DFT results

HSE06 predicts that antiperovskite Sr3NSb (-3% biaxial strain in (001), no Poisson relaxation) has a calculated minimum direct band gap of 0.743 eV. Experiment gives Sr3NSb (Pm-3m) an optical gap of 1.15 eV (at an unstated temperature, by diffuse reflectance, on a powder).
r2SCAN predicts that As1 Rb1 S2 in No. 9 has a calculated minimum direct band gap of 2.272 eV.